{"formula": "MgTiO3", "sg": "C2/m", "case": "(001) surface, 5.9 Å film", "xc": "PBE", "ionization potential [eV]": 6.67}
{"formula": "aluminum nitride (AlN)", "case": "Pb atom occupying an Al lattice site, -1.5% (0001) epitaxial strain, dopant fraction 1/18", "xc": "HSE06", "calculated widest gap near the Fermi level [eV]": 2.420, "calculated gap between filled and empty levels [eV]": 1.020, "net spin moment of the cell [μB]": 1, "largest spin moment on one atom [μB]": 0.219, "observed": "undoped AlN (2H, P63mc): band gap 6.2 eV (direct)"}
{"formula": "BN", "sg": "P-6m2", "case": "sheet, 2 layers", "xc": "PBE0@PBE", "calculated smallest direct gap [eV]": 6.684, "observed": "BN (hexagonal (layered), P63/mmc): smallest direct gap 6.42 eV (film, 300 K, photocurrent excitation spectroscopy)"}
{"formula": "anatase TiO2", "case": "(1 1 0) surface plane, 6.7 Å slab", "xc": "WC", "ionization potential [eV]": 6.55, "observed": "TiO2 (anatase, I41/amd): ionisation energy 7.3 eV (valence band maximum relative to vacuum)"}
{"formula": "TiTaSi2", "sg": "R-3m", "case": "neutral Si vacancy, 28-atom cell", "xc": "PBE", "mean outward shift of the defect site's first shell of neighbours [Å]": 0.034, "largest shift of a host atom [Å]": 0.043}
{"formula": "Pd3Pt2NiGe3", "sg": "Pm", "xc": "r²SCAN", "density of states within about 0.4 eV of the Fermi level [states/eV per atom]": 0.254}
{"formula": "Ge4Si3C", "sg": "R3m", "case": "(11-20) surface, 5.6 Å film", "xc": "PET-OMat-S (machine-learned potential)", "surface energy [J/m²]": 0.59}
{"formula": "MgGeBr6", "sg": "#146", "xc": "SevenNet-0+D3(BJ) (machine-learned potential)", "volume [Å³ per atom]": 29.4}
{"formula": "ordered Si0.5Sn0.5", "sg": "#156", "case": "P atom occupying a Si lattice site (next to 1 Si and 3 Sn), sublattice concentration 1/12", "xc": "PET-OMat-S (machine-learned potential)", "substitution energy [eV]": -0.07}
{"formula": "2H ε-GaSe", "xc": "r2SCAN+D3(BJ)", "remark": "doubtful: it includes the strain energy of another functional's geometry", "formation energy [eV per atom]": -0.68, "observed": "formation enthalpy -159 kJ/mol (298 K)"}
{"formula": "vanadium tantalum carbide (VTaC2)", "sg": "#123", "case": "(1 1 0) surface plane, 10.8 Å slab", "xc": "SevenNet-l3i5 (machine-learned potential)", "surface energy [J/m²]": 1.67}
{"formula": "PdAg2 intermetallic", "sg": "#71", "case": "(0 0 1) surface plane, 13.0 Å slab", "xc": "PBEsol", "remark": "doubtful: it includes the strain energy of another functional's geometry", "surface energy [J/m²]": 1.31}
{"formula": "HfPtSSe3", "sg": "#6", "xc": "PBE+D3(BJ)", "volume [Å³ per atom]": 21.4}
{"formula": "lutetium aluminum oxide (LuAlO3)", "sg": "#140", "xc": "PBE", "mean electronic relative permittivity": 4.321, "long-wavelength refractive index (mean over directions)": 2.079, "birefringence (extraordinary less ordinary index)": 0.100, "observed": "LuAlO3 (Pnma): refractive index 1.94 (single crystal, at 365 nm, Ce-activated)"}
{"formula": "hcp Y", "xc": "SevenNet-0 (machine-learned potential)", "volume [Å³ per atom]": 32.5, "observed": "volume 33.18 Å³/atom (diffraction)"}
{"formula": "PdNiGeSi", "sg": "P21", "xc": "r2SCAN+rVV10", "density of states within about 0.4 eV of the Fermi level [states/eV per atom]": 0.321}
{"formula": "manganese aluminum oxide (MnAl2O4)", "sg": "#141", "xc": "r2SCAN+rVV10", "largest spin moment on one atom [μB]": 3.930, "observed": "MnAl2O4 (spinel, Fd-3m): ordered moment 3.58 μB (for Mn, 4.2 K, tetrahedral site, inversion 0.042, not corrected for inversion, neutron diffraction)"}
{"formula": "SnPb3Te4", "sg": "Pm-3m", "case": "neutral Pb vacancy, 32-atom cell, from the pure elements", "xc": "PET-OMat-S (machine-learned potential)", "formation energy [eV]": 1.46}
{"formula": "SnSSe", "sg": "#11", "case": "two-dimensional (2D) nanosheet, 2 layers thick", "xc": "HSE06@PBE", "calculated band gap [eV]": 1.43, "observed": "SnSSe (alloy, P-3m1): band gap 1.59 eV (nanostructure, diffuse reflectance)"}
{"formula": "WMoSe3Te", "sg": "#156", "case": "neutral Se-on-W antisite (next to 6 Se), 36-atom supercell", "xc": "LDA", "net spin moment of the cell [μB]": 0.004, "largest spin moment on one atom [μB]": 0.001}
{"formula": "HfAl3 intermetallic", "sg": "#69", "xc": "r²SCAN", "density of states within about 0.4 eV of the Fermi level [states/eV per atom]": 0.278}
{"formula": "Ru", "xc": "PBEsol", "density of states within about 0.2 eV of the Fermi level [states/eV per atom]": 0.795}
{"formula": "A15 Nb3Si", "sg": "Pm-3n", "xc": "PBEsol", "volume [Å³ per atom]": 16.2, "observed": "Nb3Si (Pm-3m): volume 18.79 Å³/atom (diffraction)"}
{"formula": "cobalt nickel silicide (Co2NiSi6)", "sg": "#164", "case": "neutral vacant Co site, 36-atom supercell", "xc": "PBEsol", "density of states within about 0.4 eV of the Fermi level [states/eV per atom]": 0.228}